{"compound": "Cl6InKMg2", "space_group": "P4/mmm", "method": "r²SCAN+rVV10", "volume [Å³ per atom]": 24.1}
{"compound": "O8PbTi3", "space_group": "P-421m", "method": "r²SCAN+rVV10", "magnetic moment [μB per atom]": 0.00}
{"compound": "F4NaTl", "space_group": "I41/amd", "method": "r²SCAN", "formation energy [eV per atom]": -2.39}
{"compound": "LiPbF3", "space_group": "Pm-3m", "method": "r²SCAN", "formation energy [eV per atom]": -2.78}
{"compound": "AuBa", "space_group": "P-6m2", "system": "(10-10)-oriented surface", "method": "PBE", "surface energy [J/m²]": 0.38}
{"compound": "1T-CNb2S2", "method": "rev-vdW-DF2", "magnetic moment [μB per atom]": 0.00}
{"compound": "HfSeTe", "space_group": "Pnma", "method": "r²SCAN", "volume [Å³ per atom]": 30.3}
{"compound": "BaO2Zn", "space_group": "P3121", "method": "r²SCAN", "density [g/cm³]": 5.80, "energy above competing phases [meV/atom]": -11, "cohesive energy [eV/atom]": 4.56}
{"compound": "RhTbTl", "space_group": "P-62m", "method": "r²SCAN", "formation energy [eV per atom]": -0.65}
{"compound": "anion-first Ga3InAs4/GaAs interface with GaAs under +0% strain", "method": "PBEsol", "size of the barrier's strain [%]": 1.85}
{"compound": "negatively charged NV center with a back tin atom in cubic SiC strained by (+0.5%, +0.5%, 0%)", "method": "PBE spin-spin tensor", "zero-field splitting D [MHz]": 1473}
{"compound": "Cu3Pt/Cu(111), 150 °C", "method": "RPBE", "lowest exchange energy with the second layer [eV]": 0.12, "CO adsorption energy [eV]": -1.14}
{"compound": "N2NdPaSe", "space_group": "Pnnm", "system": "(110)-oriented surface", "method": "r²SCAN", "surface energy [J/m²]": 1.05}
{"compound": "TiC/2.2 nm HfO2/0.5 nm SiO2 gate stack whose O layer contains 1 C and 2 N", "method": "Our DFT code (PBE)", "threshold voltage [V]": 0.0445, "log10 of the gate leakage [A/cm²]": -3.36, "channel charge [10¹²/cm²]": 11.5, "effective work function [eV]": 4.24, "work of separation [J/m²]": 7.87}
{"compound": "Cl7Pb2Tl", "space_group": "C2/m", "method": "DD-r²SCANH with spin-orbit coupling", "computed band gap [eV]": 3.65}
{"compound": "SrBeS2", "space_group": "I-42d", "method": "r²SCAN", "shear modulus [GPa]": 27, "Young's modulus [GPa]": 70}
{"compound": "TlHCO2", "space_group": "Pnna", "method": "HSE06", "computed least direct gap [eV]": 4.41}
{"compound": "IrMoPd", "space_group": "P2/m", "method": "r²SCAN", "density [g/cm³]": 14.75, "energy above competing phases [meV/atom]": 47, "cohesive energy [eV/atom]": 5.82, "states at Fermi level [per eV per atom]": 0.83}
{"compound": "GeO2, doped with 10^18 cm⁻³ N, grown at 1100 °C with anion share 0.3", "method": "Our DFT code (r²SCAN)", "Fermi level at 300 K [eV]": 1.20, "log10 of the solubility per cm³": 15.82}
{"compound": "Si: the Si(001) surface with 1 N, 3 P and 2 H added, and 3 Si removed, structure 0bf44b", "method": "Our DFT code (PBEsol)", "energy from the start [eV]": 0.23}
{"compound": "IrPtSi3", "space_group": "Pnma", "system": "(110)-oriented surface", "method": "r²SCAN", "surface energy [J/m²]": 1.48}
{"compound": "Rh2Ge", "space_group": "Pnma", "system": "(001) surface", "method": "r²SCAN", "work function [eV]": 4.64}
{"compound": "CuLaOS", "space_group": "P4/nmm", "method": "r²SCAN", "volume [Å³ per atom]": 17.0, "expt.": "volume = 17.00 Å³/atom (diffraction)"}
{"compound": "defect chalcopyrite CdGa2Se4", "space_group": "I-4", "method": "r²SCAN+rVV10", "density [g/cm³]": 5.28, "energy above competing phases [meV/atom]": -18, "cohesive energy [eV/atom]": 3.33, "expt.": "density = 5.326 g/cm³ (X-ray diffraction)"}
{"compound": "H5SeY3", "space_group": "P4/nmm", "system": "(001)-oriented surface", "method": "r²SCAN+rVV10", "surface energy [J/m²]": 0.34}
{"compound": "CuHf2Sb3", "space_group": "P-4m2", "method": "r²SCAN", "volume [Å³ per atom]": 21.7, "expt.": "volume = 22.03 Å³/atom (diffraction)"}
{"compound": "AlGaP2 (thickness 0.8 µm, doping 1e16 cm⁻³)", "method": "VASP (PBE)", "remark": "an upper limit", "log10 of the tunnelling current at breakdown [A/cm²]": -20}
{"compound": "BaGaSiH", "space_group": "P3m1", "system": "(11-20) surface", "method": "r²SCAN+rVV10", "surface energy [J/m²]": 0.89}
{"compound": "matlockite-type BiClO", "method": "HSE06", "computed band gap [eV]": 3.60, "expt.": "band gap = 3.22 eV"}
{"compound": "K2NiF6", "space_group": "Fm-3m", "method": "r²SCANh", "computed least direct gap [eV]": 4.04, "density [g/cm³]": 3.22}
{"compound": "I4Na3Tl", "space_group": "Cmmm", "method": "r²SCAN+rVV10", "magnetic moment [μB per atom]": 0.00}
{"compound": "AlPt2Zr", "space_group": "Fm-3m", "system": "(100)-oriented surface", "method": "r²SCAN", "work function [eV]": 4.50}